Simulation summary

Ni3GeS4 (Pc)
functional: PET-OMat-S (machine-learned potential)
arithmetic mean of the Voigt and Reuss shear moduli: 20.78 GPa
polycrystalline Young's modulus (Hill): 56.34 GPa
highest Γ-point phonon frequency of the simulation cell: 363.6 cm^-1
energy relative to the ordered I-42m structure: 20.73 meV per atom
isotropic Poisson ratio (VRH): 0.356
vL (polycrystal): 4.480 km/s

Al2SnSe (I-42d)
functional: HSE
average electron effective mass: 0.10 m0

CuCoSnSe4 (Imma), +3% biaxial strain in the (001) plane
functional: PET-OMAD-S (machine-learned potential)
atomic volume: 20.9 Å^3/atom

BaZnCd6 (P4/mmm), (110) biaxial strain, ε = -1%
functional: r²SCAN
atomic volume: 25.5 Å^3/atom

MgCd2Zn2O5 (C222_1)
functional: MACE-MPA-0 (machine-learned potential)
transverse acoustic velocity vT in polycrystalline form: 2.345 km/s
ΘD (elastic): 326.2 K

Hf2BAs (Cmcm)
functional: PET-OMAD-S (machine-learned potential)
atomic volume: 15.7 Å^3/atom

C4H5N3O5 (P-1), -2.4% biaxial strain in the (001) plane
functional: r2SCAN+D3(BJ)
atomic volume: 9.2 Å^3/atom
measured: unstrained C4H5N3O5 (P-1): volume = 9.84 Å³/atom (170 K, diffraction)

α-tungsten hexachloride, pressurized to 3 GPa
functional: rev-vdW-DF2
remark: doubtful
average electron effective mass: 1.01 m0

LaScPtNiZn4 (Amm2)
functional: r²SCAN
atomic volume: 17.8 Å^3/atom

YAu2GaAl (P4/nmm)
functional: GGA-PBEsol
atomic volume: 19.2 Å^3/atom

PbSnTeSe (Pmm2), -0.5% [100] uniaxial strain
functional: HSE
atomic volume: 31.5 Å^3/atom

L12 TiPd3, (111) biaxial strain, ε = +1.2%
functional: optB88-vdW
E_strain: 4.850 meV per atom
average of the two in-plane principal stresses (tension taken as positive): 4.006 GPa

Y2FePt3Si4 (P-4m2)
functional: WC
mean density of states in a window of roughly ±0.2 eV centred on EF: 0.417 states/eV per atom

Ir3RhPt2 (P3m1)
functional: LDA
atomic volume: 14.2 Å^3/atom

C14H10Bi4 (P-1)
functional: rVV10
isotropic Poisson ratio (VRH): 0.303

SrSiO3 (strontium metasilicate) (Pm-3m), (001) biaxial strain, ε = -0.5%
functional: PET-OMAD-S (machine-learned potential)
atomic volume: 9.7 Å^3/atom
measured: unstrained SrSiO3 (C2/c): volume = 14.87 Å³/atom (293 K, diffraction)

LaFeCN (P4/nmm), pressurized to 20 GPa
functional: GGA-PBEsol
atomic volume: 10.9 Å^3/atom

ordered TiP0.5Sb0.5 (P6_3/mmc)
functional: MS2
mean density of states in a window of roughly ±0.2 eV centred on EF: 0.338 states/eV per atom

C7H3BrN4 (P2_1), pressurized to 1.5 GPa
functional: HSE06+D3(BJ)
calculated energy band gap: 3.27 eV

Hf6RhPb2 (P-62m)
functional: r²SCAN
formation energy: -0.33 eV per atom

NiAg2Cu2Al5 (Cm)
functional: r²SCAN
formation energy: -0.20 eV per atom

C7H6As2 (P2_1)
functional: rVV10
calculated Eg^dir: 1.556 eV

NaCl-type aluminum phosphide
functional: r²SCAN
mean density of states in a window of roughly ±0.2 eV centred on EF: 0.283 states/eV per atom
⟨vF⟩: 6.425 10⁵ m/s
arithmetic mean of the Voigt and Reuss shear moduli: 55.66 GPa
polycrystalline Young's modulus (Hill): 143.0 GPa
elastic stiffness constant C11: 201.0 GPa
elastic stiffness constant C12: 65.47 GPa

CrIn12 (Im-3)
functional: SevenNet-l3i5 (machine-learned potential)
remark: not the ground state
vL (polycrystal): 2.446 km/s
transverse acoustic velocity vT in polycrystalline form: 0.548 km/s
ΘD (elastic): 63.36 K

Ba5Ga5Sn (P-6m2), (0001) biaxial strain, ε = +1.2%
functional: LDA
mean density of states in a window of roughly ±0.4 eV centred on EF: 0.398 states/eV per atom

Ge3SiC (Ima2)
functional: PET-OMAD-S (machine-learned potential)
formation energy: 0.51 eV per atom

rutile-type zirconium dioxide
functional: B3LYP
calculated energy band gap: 5.48 eV
measured: ZrO2 (phase not stated): band gap = 5.8 eV (gate oxide)

Li2SnGeO4 (Cm)
functional: r²SCAN
remark: doubtful
mh* (harmonic average over directions): 0.856 m0

Pd6Se (R-3m)
functional: r²SCAN
lattice parameter a: 4.433 Å
lattice parameter c: 18.98 Å
density: 11.06 g/cm³
average nearest-neighbor distance ⟨dNN⟩: 2.631 Å
minimum distance from Pd to its nearest neighbors: 2.554 Å
longest Pd–neighbour distance in the first coordination sphere: 3.180 Å

NaAlSe2 (P-3m1)
functional: LDA
atomic volume: 20.1 Å^3/atom
measured: NaAlSe2 (C2/c): volume = 24.88 Å³/atom (diffraction)

Nb2SnReSe8 (Cm), +2.25% [010] uniaxial strain
functional: r2SCAN+rVV10
longest Se–neighbour distance in the first coordination sphere: 2.735 Å
mean transverse normal strain: -0.728 %

ordered In0.4Ga0.6N (R3m)
functional: PET-MAD-S 1.6 (machine-learned potential)
formation energy: -0.37 eV per atom